DFT results

According to PBE+U, monoclinic sodium manganese(III) oxide in P2/c, No. 13 (-2.4% biaxial strain parallel to (010)) has a largest spin moment on one atom of 3.753 μB. In the lab, unstrained NaMnO2 (C2/m) shows an ordered moment of 2.92 μB (for Mn, neutron powder diffraction).
At the PW91+U level, manganotapiolite (manganese(II) tantalate) shows a largest spin moment on one atom of 4.470 μB.
According to DFT-PBE, cubic ScNiSb in F-43m, No. 216 (lattice parameters set to LuNiSb values) has a largest spin moment on one atom of 0.000 μB.
At the DFT-PBE level, monoclinic Cd4Mn2Se3Te3 in Pm, No. 6 (-1.2% biaxial strain parallel to (001)) shows a largest spin moment on one atom of 4.306 μB, an energy relative to the unstrained cell of 2.091 meV/atom and a mean in-plane stress, positive in tension of -0.886 GPa.
According to DFT (r2SCAN), Pb2Mn2Si2O9 in C2221 has a largest spin moment on one atom of 3.740 μB.
At the DFT-PBE level, an ultrathin sheet of BiVBr6 (uniaxially strained by +3% along a shortest lattice vector) shows a largest spin moment on one atom of 1.926 μB, an energy relative to the unstrained cell of 1.861 meV/atom and a uniaxial stress, positive in tension of 0.393 N/m.
According to PBE+D3(BJ), trigonal Mo3ReS6Se2 in P3m1, No. 156 has a largest spin moment on one atom of 0.302 μB.
At the DFT-PBE level, tetragonal Hf2Fe2In in P4/mbm, No. 127 shows a largest spin moment on one atom of 1.720 μB.